## Al3GaO4 (space group C2)
HSE06 hybrid DFT results
ΔE_f: -2.29 eV per atom

## CaAu2Zn5 (space group Immm)
SevenNet-l3i5 (machine-learned potential) results
ΔE_f: -0.35 eV per atom

## Ba4Au2S4BrCl (space group P2/m)
DFT (PBEsol) results
ΔE_f: -1.59 eV per atom

## HfTiIr2Ni4Ge4 (space group I4mm)
HSE06 hybrid DFT results
ΔE_f: -0.41 eV per atom

## PdPtSn2S8 (space group P-1)
DFT-LDA results
remark: doubtful: it includes the strain energy of another functional's geometry
ΔE_f: -0.50 eV per atom

## MgMnIn4Se8 (space group R3m)
SCAN+rVV10 results
remark: doubtful: it includes the strain energy of another functional's geometry
ΔE_f: -0.75 eV per atom

## MgHgZn2Se3S (space group Cm)
OFR2 results
ΔE_f: -0.77 eV per atom

## Sb2SSeI2 (space group Pm), sheet, 1 layer
PET-OMAD-S (machine-learned potential) results
remark: doubtful: it includes the strain energy of another functional's geometry
ΔE_f: -0.36 eV per atom

## Rb2Al3 (space group I4/mmm)
PBEsol+D3(BJ) results
remark: doubtful: it includes the strain energy of another functional's geometry
ΔE_f: 0.10 eV per atom

## MgIr2In (space group Fm-3m)
optB88-vdW results
remark: doubtful: it includes the strain energy of another functional's geometry
ΔE_f: -0.26 eV per atom

## ZrTi3Ni8 (space group Immm)
PET-OMat-S (machine-learned potential) results
ΔE_f: -0.39 eV per atom

## YScZr6Cu4 (space group I4mm)
r²SCAN+D3(BJ) results
ΔE_f: -0.10 eV per atom

## Sr2BeP2 (space group Cmc21)
r2SCAN meta-GGA results
ΔE_f: -1.07 eV per atom

## MgCd2ZnTeS3 (space group Cm)
r2SCAN meta-GGA results
ΔE_f: -0.91 eV per atom

## Pd5Au2Zn2 (space group C2/m)
r²SCAN+SOC results
ΔE_f: -0.32 eV per atom

## Sc2InAlC (space group P4/mmm)
WC results
remark: doubtful: it includes the strain energy of another functional's geometry
ΔE_f: -0.55 eV per atom

## MgCdZnTe3 (space group Cm)
r²SCAN+SOC results
remark: doubtful: it includes the strain energy of another functional's geometry
ΔE_f: -0.71 eV per atom

## ZnGa2PoTe3 (space group Cm)
r2SCAN meta-GGA results
ΔE_f: -0.41 eV per atom

## Cd6SnO8 (space group Fm-3m)
SevenNet-l3i5 (machine-learned potential) results
ΔE_f: -1.16 eV per atom

## Ag7Au2Cu (space group Pm)
PET-OMat-S (machine-learned potential) results
ΔE_f: -0.01 eV per atom

## Ti4Co5Ir3 (space group Pm)
DFT (PBEsol) results
ΔE_f: -0.48 eV per atom

## BaMgSeSO8 (space group R3)
HSE06 hybrid DFT results
ΔE_f: -1.94 eV per atom

## YScIrNi (space group F-43m)
HSE06 hybrid DFT results
remark: doubtful: it includes the strain energy of another functional's geometry
ΔE_f: -0.75 eV per atom

## Ta2VRu5 (space group Pbam)
optB88-vdW results
remark: doubtful: it includes the strain energy of another functional's geometry
ΔE_f: -0.35 eV per atom

## Sr4Al2InPbBi8 (space group Pmm2)
TM results
remark: doubtful: it includes the strain energy of another functional's geometry
ΔE_f: -0.40 eV per atom

## Ca4AuAgN2 (space group Amm2)
r²SCAN+D3(BJ)-ATM results
ΔE_f: -0.85 eV per atom

## PbHf2ZrO7 (space group P21/m)
DFT (PBEsol) results
ΔE_f: -3.14 eV per atom

## V2AlC (space group R3m)
HSE06 hybrid DFT results
remark: doubtful: it includes the strain energy of another functional's geometry
ΔE_f: -0.63 eV per atom
observed: V2AlC (P63/mmc): formation enthalpy -188 kJ/mol (give or take 0.037, at 298 K, from a reaction's equilibrium temperature)

## RbTlIn2ICl3 (space group Pm)
HSE06 hybrid DFT results
ΔE_f: -1.11 eV per atom

## CaAu2AgAl2 (space group P-3m1)
r2SCAN meta-GGA results
ΔE_f: -0.55 eV per atom

## LaScPt2Zn (space group I-4m2)
DFT (PBEsol) results
ΔE_f: -0.95 eV per atom

## Cu2Ge3O8 (space group C2/m)
r2SCAN meta-GGA results
remark: not the ground state
ΔE_f: -1.41 eV per atom